## MgCoAu$_2$B (P4/mmm), keeping the MgCoCu$_2$B lattice
r2SCAN results
mean distance to the nearest neighbour: 2.097 Å
mean distance from the Au site to its 2 nearest neighbours: 1.970 Å

## N$_3$Cl (chlorine azide) (Cmc2$_1$), external pressure of 4 GPa
TASK results
remark: doubtful
hole mass (harmonic mean over directions): 5.475 m_e

## Ba$_2$LaCoO$_6$ (Fm$\bar{3}$m), (001) in-plane biaxial strain of +1%
PET-OMat-S (machine-learned potential) results
volume: 15.2 Å³/atom

## TiZnAl (P63/mmc)
HSE12s results
volume: 15.4 Å³/atom

## Cs2InF5 (P4/mmm), -0.75% biaxial strain in the (001) plane
HSE06 results
computed smallest direct gap: 7.048 eV

## Cu$_2$MoTe$_4$ (I$\bar{4}$2m)
rVV10+U results
volume: 28.8 Å³/atom

## Sc$_2$MnIr$_2$NiAl$_2$ (P$\bar{4}$m2)
PBEsol results
energy of formation: -0.68 eV/atom

## ZrTiSe$_4$ (P2/m), under uniaxial strain of -3% in the [010] direction, other dimensions fixed
vdW-DF3-opt2 results
density of states within about 0.2 eV of the Fermi level: 0.238 states/eV per atom
energy relative to the unstrained cell: 7.749 meV/atom
uniaxial stress, positive in tension: -3.496 GPa

## Ag$_4$Zn$_2$SnSiO$_8$ (P1), (100) in-plane biaxial strain of -2.4%
HSE06 results
computed smallest direct gap: 1.668 eV
energy relative to the unstrained cell: 6.367 meV/atom
mean in-plane stress, positive in tension: -2.776 GPa

## FeCo$_5$Ga$_4$ (P4/mmm), biaxially strained by +1.6% in the (100) plane, cell otherwise fixed
PBEsol results
net moment: 0.55 μB/atom

## Zr$_2$Pt$_2$Se$_5$Te$_3$ (P3m1), (0001) in-plane biaxial strain of +1.2%
r2SCAN+D3(BJ) results
lattice constant a: 3.903 Å
lattice constant c: 22.98 Å
density: 7.397 g/cm³
mean distance to the nearest neighbour: 2.670 Å
shortest distance from Pt to its first shell of neighbours: 2.578 Å
longest distance from Pt to its first shell of neighbours: 2.649 Å

## Zr$_6$Ge$_2$N (P$\bar{3}$1m), (11$\bar{2}$0) in-plane biaxial strain of -1%
r2SCAN results
lattice constant a: 6.228 Å
lattice constant c: 5.389 Å
density: 6.413 g/cm³
mean distance to the nearest neighbour: 2.405 Å
shortest distance from N to its first shell of neighbours: 2.341 Å
longest distance from N to its first shell of neighbours: 2.344 Å

## Ni3Pt4Cu (P4/mmm), at 5 GPa
r2SCAN results
density of states within about 0.2 eV of the Fermi level: 0.847 states/eV per atom
spin polarisation near the Fermi level: -56.90 %
largest spin moment on one atom: 0.988 μB

## CoNiAlSi$_2$ (P2$_1$/m)
LDA results
density of states within about 0.4 eV of the Fermi level: 0.241 states/eV per atom

## GeSe$_2$ (germanium diselenide) (I$\bar{4}$2d)
LDA results
remark: doubtful: it relaxed to a cell whose proportions differ from the given one's by over 8%
volume: 25.2 Å³/atom

## LaBiFe2O6 (Pmn21)
HSE06 results
computed band gap: 2.01 eV
measured: LaBiFe2O6 (orthorhombic perovskite, Pnma): band gap 2.17 eV (ceramic, UV-Vis-NIR diffuse reflectance)